Simulation summary

Task: estimate the LAK result for rutile nickelous fluoride in P42/mnm (ε_biax = +2.4% in the (001) plane).
Answer: largest on-site spin moment 1.759 Bohr magnetons
Experiment gives unstrained NiF2 (rutile, P42/mnm) an ordered moment of 2 μB (for Ni).

Task: estimate the optB88-vdW result for WRuN2 in P3m1 (at 10 GPa).
Answer: density of electronic states g(E) within roughly 0.2 eV on either side of the Fermi level 0.577 states/eV per atom

Q: What does PBE give for orthorhombic O5 Sb1 Ta1 in Pmc21 (remark: doubtful: the gap is so narrow that the bands may be inverted)?
A: The average electron effective mass is 0.52 m0.

Q: What does PBEsol give for rhombohedral As4 Ga3 In2 N1 in R3m?
A: The enthalpy of formation is -0.16 eV atom⁻¹.

Task: estimate the PBE result for trigonal N2 V1 W1 in P-3m1 (fixed CrWN2 cell).
Answer: density of electronic states g(E) within roughly 0.2 eV on either side of the Fermi level 0.485 states/eV per atom and average Fermi velocity 4.976 10⁵ m/s

Task: estimate the PET-OMat-S (machine-learned potential) result for trigonal Ce1 O1 Te1 in P3m1 (ε_biax = -1.6% in the (11-20) plane).
Answer: strain-induced change in total energy 1.771 meV per atom and mean in-plane stress σ_∥ (positive = tensile) -0.707 GPa

Q: What does SevenNet-l3i5 (machine-learned potential) give for trigonal Na3 Nb1 O9 Ta2 in P-3m1 (remark: without LO-TO splitting)?
A: The highest Γ-point phonon frequency is 904 cm^-1.

Task: estimate the PET-OMat-S (machine-learned potential) result for orthorhombic Al1 Cu1 Pt1 in Imm2.
Answer: compression modulus 164 GPa

Task: estimate the r2SCAN result for rhombohedral Ga1 O3 Sc1 in R3c.
Answer: computed minimum direct band gap 4.238 eV

Q: What does WC give for cubic Ta2 Zr1 in Fd-3m?
A: The density of electronic states g(E) within roughly 0.2 eV on either side of the Fermi level is 1.906 states/eV per atom.

Task: estimate the GW (G₀W₀@PBE) result for Ga3Sc2AlPN5 in P3.
Answer: computed minimum direct band gap 3.456 eV

Q: What does HSE06@PBE give for monoclinic In1 O6 Sr2 Ta1 in C2/m?
A: The computed minimum direct band gap is 5.893 eV.
As measured, In1 O6 Sr2 Ta1 (P21/c) has a band gap of 3.84 eV (powder, diffuse reflectance).